Task: estimate the r²SCAN+rVV10 result for PdCa3O4 [Cmmm, #65].
Answer: theoretical energy band gap 1.00 eV

Q: What does r²SCAN give for RbSe [P63/m]?
A: The transparency bandwidth above the lowest plasmon energy is 1.62 eV, the width of the energy window where the principal components of Re ε differ in sign is 1.51 eV, the chroma C* is 9, the CIELAB lightness is 33, the color coordinate a* is 3 and the CIE 1976 colour parameter b* is -8.

Q: What does r²SCAN+rVV10 give for aragonite-type lanthanum borate?
A: The density ρ is 5.37 g/cm3, the energy above the convex hull of competing phases is -74 meV/atom and the cohesive energy per atom is 7.21 eV/atom.
In the lab, LaBO3 (high-temperature monoclinic, P21/m) shows a density of 5.12 g/cm³ (X-ray density).

Q: What does r²SCAN give for Li2MoZn7 [Cmmm]?
A: The formation enthalpy is -0.10 eV/atom.

Task: estimate the AMSET without the carriers' screening of phonons (r²SCAN's bands fitted to HSE06's, with spin-orbit coupling) result for AlGeSbTe [P3m1, #156] (temperature: 300, bands: hse06, carriers: holes, doping: 19).
Answer: polar optical phonon scattering rate of holes in the pure crystal at room temperature 8.6 per ps and AMSET thermopower at room temperature for 10¹⁹ cm⁻³ hole doping 201 μV K⁻¹

Task: estimate the r²SCAN result for NiYSi [I4_1md, #109].
Answer: width of the energy window where the principal components of Re ε differ in sign 0.00 eV, chroma C* 19, CIELAB lightness 81, color coordinate a* -4, CIE 1976 colour parameter b* 19 and lowest plasma energy E_p over electric-field directions 4.02 eV

Q: What does r²SCAN+rVV10 give for ZrKSe2 [P6_3/mmc, #194]?
A: The plasma frequency anisotropy ω_p,mid/ω_p,min is 10.0.

Q: What does r²SCAN+rVV10, averaged at 300 K give for Mg2P2Se6 [P-31m]?
A: The average hole effective mass is 0.77 m_0.

Task: estimate the isotropic Eliashberg theory in PBEsol result for SnSc2I2 [R-3m, #166].
Answer: isotropic Migdal–Eliashberg critical temperature 0.0 K

Task: estimate the Boltzmann equation in PET-MAD, on a structure that the potential relaxed and DFT didn't result for RhKO2 [R-3m, #166] (temperature: 300, grain: 20).
Answer: average κ_L at room temperature (MLIP, BTE) 35.91 W/mK, BTE-calculated κ_latt in the direction of easiest heat flow at room temperature (ML interatomic potential) 47.07 W/mK, MLIP-BTE phonon thermal conductivity at room temperature, minimised over all directions 13.59 W/mK, ratio of maximum to minimum directional lattice thermal conductivity at room temperature from the Boltzmann transport equation with a machine learning interatomic potential 3.46, mean phonon thermal conductivity κ_ph at room temperature for isotopically pure material (Boltzmann transport, machine-learned force field) 37.32 W/mK and phonon ⟨Γ/ω⟩ at room temperature (MLIP, BTE) 0.5 %

Q: What does r²SCAN with independent particles and HSE06's gap give for LuSBr [Pmmn]?
A: The electronic contribution to the relative permittivity at the independent-particle level is 4.32, the Abbe number is 20.0, the polarization anisotropy of the absorption onset is 0.16 eV and the α at λ = 589 nm is 0.00 per μm.

Q: What does r²SCAN+rVV10 give for Sc3As2Te [P-3m1, #164]?
A: The formation enthalpy is -1.57 eV/atom.

Q: What does r²SCAN give for Ru2AlB2 [Cmmm]?
A: The formation enthalpy is -0.38 eV/atom.

Q: What does r²SCAN, from the optical spectrum give for BiCa [Pm-3m, #221]?
A: The free-carrier plasma energy is 6.76 eV.

Task: estimate the r²SCAN result for merwinite (tricalcium magnesium disilicate).
Answer: direction-averaged CLTE at room temperature (full QHA with r2SCAN) 10.8 10⁻⁶/K and degree of cancellation of the positive thermal expansivity contribution by negative-γ phonon modes at room temperature (r2SCAN meta-GGA) 1 %
In experiments on it, the linear thermal expansion coefficient is 13.4 10⁻⁶/K (merwinite, 273 to 1473 K).

Task: estimate the r²SCAN+rVV10 result for SrCa2I6 [C2/m].
Answer: magnetic moment per atom 0.00 μ_B/atom

Q: What does r²SCAN+rVV10 give for HgI4 [Cmcm, #63]?
A: The lowest plasma energy E_p over electric-field directions is 0.01 eV, the flat-surface absorptance averaged over the solar spectrum is 49 %, the plasmonic figure of merit −ε′/ε″ at 633 nm is 0.00, the reflectance (633 nm) is 50 %, the daylight transmittance at a film thickness of 10 nm is 86 % and the reflectivity difference ΔR between polarisations at λ = 633 nm is 55 points.

Task: estimate the r²SCAN result for RbCu3Br2Cl2 [C2].
Answer: atomic volume 27.0 Å³ per atom

Task: estimate the r²SCAN result for KNaSiF6 [R3].
Answer: magnetic moment per atom 0.00 μ_B/atom

Q: What does r²SCAN give for Ra2IBrF2 [P4mm, #99]?
A: The formation enthalpy is -3.24 eV/atom.

Q: What does r²SCAN give for MgAuGa4 [I4/mcm]?
A: The volume-normalized absorption cross-section of a small spherical particle in water, averaged over λ = 700–1350 nm is 2.3 μm² per μm³ and the volume-normalized absorption cross-section of a small spherical particle in water, averaged over λ = 400–700 nm is 7.6 μm² per μm³.

Q: What does r²SCAN, static, by perturbation theory give for RbNbO3 (rubidium niobate) [R3m, #160]?
A: The static powder d_eff is 16.03 pm/V and the max. static d_eff (all polarizations parallel) is 20.62 pm/V.

Task: estimate the HSE result for HgIBr [Cmc21].
Answer: theoretical energy band gap 3.10 eV
When HgIBr (alloy, Cmc21) is measured, the band gap is 2.7 eV (approximate absorption edge from UV-vis diffuse reflectance).

Q: What does r²SCAN+rVV10 give for NaBeF3 (sodium trifluoroberyllate) [R-3c, #167]?
A: The density ρ is 2.49 g/cm3 and the cohesive energy per atom is 4.81 eV/atom.